First-principles data

alpha-indium monochloride, lattice parameters and atomic positions from r2SCAN+rVV10 by G0W0 from HSE06 => computed E$_{g}$ 3.4 eV
perovskite terbium manganite by PBE+U (remark: 4f levels left out) => computed E$_{g}$ 0.6 eV [experiment: smallest direct gap = 1.7 eV (single crystal, 295 K, ellipsometry)]